defect chalcopyrite mercury gallium selenide (#82); HSE06, corrected for spin-orbit coupling; formation energy -0.6 eV/atom
orthorhombic ZnGeN2 (Pna21); r2SCAN meta-GGA; formation energy -0.3 eV/atom
2H-SnS2 (P-3m1); optB86b-vdW; formation energy -0.4 eV/atom [experiment: formation enthalpy -153.6 kJ/mol, or -0.5307 eV/atom (hexagonal, 298.15 K)]
gamma′-trinickel aluminide (#221); HSE06 hybrid DFT; formation energy -0.5 eV/atom [experiment: formation enthalpy -36.6 kcal/mol, or -0.397 eV/atom (L1_2)]
L21 Ni2VGa; DFT (PBE); formation energy -0.3 eV/atom
tantalum tetrachloride (#12); PET-OMATPES (a learned potential that was trained on r2SCAN), at its own relaxed structure and not DFT's; formation energy -1.6 eV/atom [experiment: formation enthalpy -705 kJ/mol (monoclinic, 298 K)]
K2Mo2O7 (P-1); B3LYP; formation energy -2.3 eV/atom
Bi4GeTe7 (#164); HSE06+D3; formation energy -0.2 eV/atom [experiment: formation enthalpy -191 kJ/mol (quantitative DTA)]
K2Cd(CN)4 (Fd-3m); B3LYP; formation energy -0.2 eV/atom
spinel cadmium chromite (#227); r2SCAN meta-GGA; formation energy -2.1 eV/atom
D023 zirconium trialuminide (#139); PET-OMat (a learned potential that was trained on PBE), at its own relaxed structure and not DFT's; formation energy -0.5 eV/atom [experiment: formation enthalpy -206.4 kJ/mol (D023 tetragonal (tI16), 298 K, solution calorimetry in liquid Al)]
wolframite InTaO4 (P2/c); SCAN; formation energy -2.6 eV/atom
pentaniobium trisilicide (#140); rVV10; formation energy -0.6 eV/atom [experiment: formation enthalpy -452.2 kJ/mol, or -0.5858 eV/atom]
Cu2SnS3 (Cc); r2SCAN+rVV10, corrected for spin-orbit coupling; formation energy -0.4 eV/atom [experiment: formation enthalpy -263.8 kJ/mol (powder, measured enthalpy of 2CuS + SnS reaction)]
hauerite (manganese disulfide) (#205); revPBE+D3 (remark: D3 may have made this false); formation energy -0.7 eV/atom [experiment: formation enthalpy -223.8 kJ/mol (hauerite, 298 K)]
post-perovskite calcium iridate; RPBE; formation energy -1.5 eV/atom